Simulation summary

When MnIrGa (I-4m2) is calculated with r²SCAN, the volume is 16.9 Å^3/atom.
Experimentally, CuCl (P63mc) has a volume of 21.25 Å³/atom (diffraction). We ran r²SCAN+rVV10 on CuCl (Fm-3m) and found that its volume is 16.1 Å^3/atom.
When CoFeCl6 (Fdd2) is calculated with r²SCAN+U+rVV10, the volume is 22.7 Å^3/atom.
When Cs2PdBr3Cl (Cmc2_1) is calculated with r²SCAN+rVV10, the volume is 34.6 Å^3/atom.
We ran r²SCAN on MgPd3HgIn (P4/nmm) and found that its volume is 16.9 Å^3/atom.
We ran r²SCAN+rVV10 on LiTiPdGa (F-43m) and found that its volume is 14.0 Å^3/atom.
Measurements on Li5Sn2 (R-3m) find a volume of 18.37 Å³/atom (diffraction). When Li5Sn2 (R-3m) is calculated with PBE, the volume is 18.1 Å^3/atom.
We ran r²SCAN on Ti3Fe13Co4 (I4/mcm) and found that its volume is 12.8 Å^3/atom.
We ran r²SCAN on HfPdAu (P4/nmm) and found that its volume is 17.6 Å^3/atom.
When BaS2O7 (barium pyrosulfate) (P2/c) is calculated with r²SCAN, the volume is 16.2 Å^3/atom.
As measured, C4S6 (P21/c) has a volume of 19.62 Å³/atom (293 K, diffraction). We ran r²SCAN+D4 on C4S6 (P-1) and found that its volume is 19.2 Å^3/atom.
As measured, SnS (Fm-3m) has a volume of 24.39 Å³/atom (diffraction). We ran PBE on rock salt tin monosulfide and found that its volume is 25.0 Å^3/atom.